Simulation summary

crystal & symmetry & system & experimental value & method & remark & result \\
\hline
Ga2PAs & R3m & - & - & PET-OMAD-S (machine-learned potential) & - & ΔE$_f$ -0.35 eV per atom \\
WTiCN & P$\bar{3}$m1 & +1.5% biaxial strain in the (0001) plane & - & DFT-PBE & doubtful: it includes the strain energy of another functional's geometry & energy difference ΔE with respect to the unstrained lattice -2.545 meV/atom \\
TaTi$_3$Si$_4$ (tantalum titanium silicide) & Pmmm & - & - & DFT-PBEsol & - & ΔE$_f$ -0.53 eV per atom \\
TiO2 & P3121 & -1% biaxial strain in the (0001) plane & unstrained TiO2 (rutile, P42/mnm): density 4.3 g/cm³ (specific gravity) & DFT-PBEsol & - & a-axis length 5.655 Å; unit cell dimension c 6.356 Å; volumetric mass density 2.260 g cm⁻³; average nearest-neighbor distance 1.806 Å; smallest first-neighbour distance of oxygen 1.806 Å; longest O bond length in the first coordination shell 1.806 Å \\
Ni$_3$WO$_6$ (nickel tungsten oxide) & R3 & - & - & DFT-PBEsol & doubtful & electron effective mass m* 2.19 m₀ \\
WZ AlAs & - & - & AlAs (zincblende, F-43m): bulk modulus 77 GPa & PET-OMat-S (machine-learned potential) & - & B$_0$ 67 GPa \\
WAsBr & - & 2D sheet, +1% biaxial strain in its plane & - & rev-vdW-DF2 & - & E$_{vac}$ − E$_F$ 4.50 eV \\
AgAlS$_2$ (silver aluminum sulfide) & P3m1 & +2% uniaxial strain along [1-100] & unstrained AgAlS2 (P3m1): volume 18.14 Å³/atom (diffraction) & PBE+D3(BJ) & - & mean atomic volume 18.1 Å³ per atom \\
Be$_4$Se$_3$S$_5$ & P1 & - & - & DFT (LDA) & - & mean atomic volume 17.6 Å³ per atom \\
GeSi$_5$C$_6$ & P3m1 & - & - & PET-OMAD-S+D3(BJ) (machine-learned potential) & - & single-crystal elastic constant C44 146.5 GPa \\
intermetallic Ru$_3$RhCo$_2$Al$_6$ & Cm & - & - & PW91 & doubtful & density of states within about 0.4 eV of the Fermi energy 0.457 states/eV per atom \\
SnSb (tin antimonide) & P$\bar{6}$m2 & - & - & DFT (LDA) & - & density of states within about 0.2 eV of the Fermi energy 0.498 states/eV per atom \\
NaHSO$_4$ & P2$_1$/c & +2.4% shear strain between [100] and [010] & - & HSE06@PBE & - & calculated smallest valence-to-conduction band gap at the same k-point 7.794 eV \\
GaAlAs$_2$ (gallium aluminum arsenide) & Cm & - & - & PET-MAD-S 1.6 (machine-learned potential) & - & mean atomic volume 22.9 Å³ per atom \\
SbAl$_2$BN$_4$ & Cm & at 5 GPa & - & optB88-vdW & - & density of states within about 0.2 eV of the Fermi energy 0.111 states/eV per atom \\
MoCr2 & Fd-3m & - & - & DFT-PBE & - & mean atomic volume 13.2 Å³ per atom \\
Cs$_2$KInI$_6$ (cesium potassium indium iodide) & Fm$\bar{3}$m & -2.4% biaxial strain in the (001) plane & - & DFT-PBEsol & - & energy difference ΔE with respect to the unstrained lattice 6.032 meV/atom; average in-plane normal stress (+ tensile, − compressive) -0.880 GPa \\
TaNbN$_2$ (tantalum niobium nitride) & P$\bar{6}$m2 & - & - & SCAN & - & mean atomic volume 10.7 Å³ per atom \\
Li$_2$Cr$_3$TeO$_8$ & R$\bar{3}$m & - & - & DFT-PBEsol & - & largest atomic spin magnetic moment 2.671 μ_B \\
Sr$_2$CuO$_2$I$_2$ & - & 2D sheet, -0.5% biaxial strain in its plane & - & PBE+D3(BJ) & - & calculated energy gap 0.00 eV \\
zinc-blende ZnS & F-43m & - & - & DFT-PBEsol & - & energy difference ΔE with respect to the P63mc phase -0.60 meV/atom \\
intermetallic Fe$_2$CoNi$_5$ & Pmmm & - & - & DFT-PBEsol & - & magnetic moment 1.29 μB/atom \\
HfTiFe$_2$H$_2$ (hafnium titanium iron hydride) & Amm2 & - & - & DFT-PBE & - & mean atomic volume 10.4 Å³ per atom \\
ReSSe & P$\bar{6}$m2 & - & - & PBE+D3(BJ) & doubtful & unit cell dimension c 12.32 Å \\